Computed values

## MgAg5Ga3 in R-3c, rhombohedral
DFT (PBE) results
enthalpy of formation: -0.1 eV atom⁻¹

## Bi2CdSe4 in Fd-3m, cubic
r2SCAN+rVV10 results
enthalpy of formation: -0.5 eV atom⁻¹

## CrGeO4 in Pmn21, orthorhombic
r2SCAN+U results
enthalpy of formation: -2.0 eV atom⁻¹

## V2O3 in C2/c, monoclinic
r2SCAN meta-GGA results
enthalpy of formation: -2.7 eV atom⁻¹
experiment: V2O3 (rhombohedral, R-3c): formation enthalpy -1219.6 kJ/mol (298 K)

## Co2Cu in R-3m, rhombohedral
r2SCAN meta-GGA results
enthalpy of formation: 0.1 eV atom⁻¹

## LiFe3N in P4/mmm, tetragonal
r2SCAN meta-GGA results
enthalpy of formation: 0.0 eV atom⁻¹

## CuAuF6 in R-3, rhombohedral
r2SCAN meta-GGA results
enthalpy of formation: -1.4 eV atom⁻¹

## KCuO in Cmcm, orthorhombic
HSE06 hybrid DFT results
enthalpy of formation: -1.0 eV atom⁻¹

## LaRuGe in P4/nmm, tetragonal
r2SCAN meta-GGA results
enthalpy of formation: -0.7 eV atom⁻¹

## Li2MgH4 in Imma, orthorhombic
r2SCAN meta-GGA results
enthalpy of formation: -0.4 eV atom⁻¹

## Eu3Au2Zn2Sb4 in P-3m1, trigonal
r2SCAN+rVV10 results
enthalpy of formation: -0.8 eV atom⁻¹

## Sr3YCrTc3O12 in P1, triclinic
r2SCAN+U results
enthalpy of formation: -2.7 eV atom⁻¹

## Pt3S2Br2 in Immm, orthorhombic
r2SCAN+rVV10 results
enthalpy of formation: -0.4 eV atom⁻¹

## NO2 in Cmc21, orthorhombic
r2SCAN+D4 results
enthalpy of formation: -0.1 eV atom⁻¹

## Mg4TlAs3 in P4/mmm, tetragonal
r2SCAN meta-GGA results
enthalpy of formation: -0.6 eV atom⁻¹

## VMnB2 in Pmc21, orthorhombic
r2SCAN meta-GGA results
enthalpy of formation: -0.6 eV atom⁻¹

## LuVO3 in Fddd
r2SCAN+U results
enthalpy of formation: -3.2 eV atom⁻¹

## RuP4 in C2/c, monoclinic
DFT (PBE) results
enthalpy of formation: -0.5 eV atom⁻¹

## Na2Nb3B10 in P6/mmm, hexagonal
DFT (PBE) results
enthalpy of formation: -0.4 eV atom⁻¹

## (SF3)(SOF2)(SO3F) in P1, triclinic
r2SCAN+D4 results
enthalpy of formation: -1.6 eV atom⁻¹

## V2B4O11 in P1, triclinic
r2SCAN+U results
enthalpy of formation: -2.4 eV atom⁻¹

## Sr3Os2O9 in R-3m, rhombohedral
r2SCAN meta-GGA results
enthalpy of formation: -2.1 eV atom⁻¹

## BaB2O3F2 in P31m, trigonal
r2SCAN meta-GGA results
enthalpy of formation: -3.2 eV atom⁻¹

## BaSrAl4O8 in Imm2, orthorhombic
r2SCAN meta-GGA results
enthalpy of formation: -3.3 eV atom⁻¹

## Cs2AlH3 in Cmcm, orthorhombic
HSEsol results
enthalpy of formation: -0.2 eV atom⁻¹

## SrEuZr2O6 in Imm2, orthorhombic
r2SCAN meta-GGA results
enthalpy of formation: -3.6 eV atom⁻¹

## Li2Ag3Ni2F10 in I4/mmm
r2SCAN+U results
enthalpy of formation: -2.0 eV atom⁻¹

## Sr3Fe2O4Cl2 in I4/mmm, tetragonal
r2SCAN meta-GGA results
enthalpy of formation: -2.4 eV atom⁻¹

## Ba3EuTe4 in Pm-3m
DFT (PBE) results
enthalpy of formation: -1.8 eV atom⁻¹

## Rb4(O2)Br2 in I4/mmm, tetragonal
r2SCAN+rVV10 results
enthalpy of formation: -1.6 eV atom⁻¹

## K3NaO2 in P42/mcm, tetragonal
HSE06 hybrid DFT results
enthalpy of formation: -1.0 eV atom⁻¹

## Cs2NaGdCl6 in Fm-3m, cubic
r2SCAN meta-GGA results
enthalpy of formation: -2.5 eV atom⁻¹
experiment: formation enthalpy -2380 kJ/mol (ideal cryolite (elpasolite), cubic, single crystal, 298 K, solution calorimetry with thermochemical cycle)